Ba2PCl (R-3m) / DFT (PBE) / calculated maximum bandgap in the neighbourhood of the Fermi energy: 1.140 eV / calculated energy gap between occupied and unoccupied states: 1.140 eV
baddeleyite-type hafnium oxide / DFT-LDA / calculated maximum bandgap in the neighbourhood of the Fermi energy: 3.825 eV / calculated energy gap between occupied and unoccupied states: 3.825 eV; vs lab value: band gap = 5.7 eV (monoclinic)
In₂BSbAs₂ (No. 8), neutral B-on-Sb antisite (B_Sb), 30-site supercell / r2SCAN+rVV10 / calculated maximum bandgap in the neighbourhood of the Fermi energy: 0.391 eV / calculated energy gap between occupied and unoccupied states: 0.000 eV
Mg4SnGeSi2N8 (P1) / DFT (PBEsol) / calculated maximum bandgap in the neighbourhood of the Fermi energy: 2.776 eV / calculated energy gap between occupied and unoccupied states: 2.776 eV
Ga3AlAs4 (Pm), neutral As vacancy (site 2 of 4), 32-atom cell / DFT (PBE) / calculated maximum bandgap in the neighbourhood of the Fermi energy: 0.270 eV / calculated energy gap between occupied and unoccupied states: 0.000 eV; vs lab value: Ga0.75Al0.25As (alloy, F-43m): band gap = 1.81 eV (film, 300 K, direct, reflectivity)
AlInCdO₄ (No. 160), Ga replacing Al (Ga_Al), site fraction 1/4 / DFT (PBE) / calculated maximum bandgap in the neighbourhood of the Fermi energy: 0.911 eV / calculated energy gap between occupied and unoccupied states: 0.911 eV
Pt₂Ti₂GeSi (No. 115), biaxially strained by -0.75% in the (001) plane / r2SCAN meta-GGA / calculated maximum bandgap in the neighbourhood of the Fermi energy: 1.067 eV / calculated energy gap between occupied and unoccupied states: 1.067 eV
ordered In₀.₅Ga₀.₅Se (No. 187) / HSE06@PBE / calculated maximum bandgap in the neighbourhood of the Fermi energy: 1.147 eV / calculated energy gap between occupied and unoccupied states: 1.147 eV
Mg2Zn3O5 (R3m) / mBJ / calculated maximum bandgap in the neighbourhood of the Fermi energy: 2.941 eV / calculated energy gap between occupied and unoccupied states: 2.941 eV; vs lab value: Zn0.6Mg0.4O (alloy, wurtzite, P63mc): optical gap = 4.35 eV (film, 298 K, approximate, excitonic absorption edge, barrier layers, optical transmittance)
Al₂CS (No. 160), neutral Al vacancy defect (Vac_Al) (3-fold site), 28-site supercell / DFT-LDA (remark: doubtful) / calculated maximum bandgap in the neighbourhood of the Fermi energy: 0.421 eV
PbSi5N8 (R-3m) / rVV10 / calculated maximum bandgap in the neighbourhood of the Fermi energy: 1.175 eV / calculated energy gap between occupied and unoccupied states: 1.175 eV
GaAl3O6 (R3), neutral Al-on-Ga antisite, 40-atom cell / HSE06@PBE / calculated maximum bandgap in the neighbourhood of the Fermi energy: 6.484 eV / calculated energy gap between occupied and unoccupied states: 6.484 eV; vs lab value: GaAl3O6 (alloy, R-3c): band gap = 7.88 eV (film, XPS energy-loss onset)
Ag₂NaLiO₂ (No. 15), Pb replacing Li (Pb_Li), site fraction 1/4 / DFT (PBE) / calculated maximum bandgap in the neighbourhood of the Fermi energy: 1.211 eV / calculated energy gap between occupied and unoccupied states: 0.000 eV
SnGe₄Se₂Te₃ (No. 8), neutral Te vacancy defect (Vac_Te) (site 1 of 3), 30-site supercell / HSEsol / calculated maximum bandgap in the neighbourhood of the Fermi energy: 0.549 eV / calculated energy gap between occupied and unoccupied states: 0.549 eV
HgTe (mercury telluride) (No. 154), In replacing Hg (In_Hg), site fraction 1/12 / DFT (PBE) / calculated maximum bandgap in the neighbourhood of the Fermi energy: 0.384 eV / calculated energy gap between occupied and unoccupied states: 0.000 eV; vs lab value: undoped HgTe (F-43m): band gap = 0 eV (a semimetal, at an unstated temperature)
TiSiO₄ (titanium orthosilicate) (No. 119), neutral Ti self-interstitial (Tiᵢ), (001) biaxial strain ε = -1.5% (indexed on the ordered crystal's axes), 24 atoms per cell / DFT (PBE) / calculated maximum bandgap in the neighbourhood of the Fermi energy: 3.086 eV / calculated energy gap between occupied and unoccupied states: 0.257 eV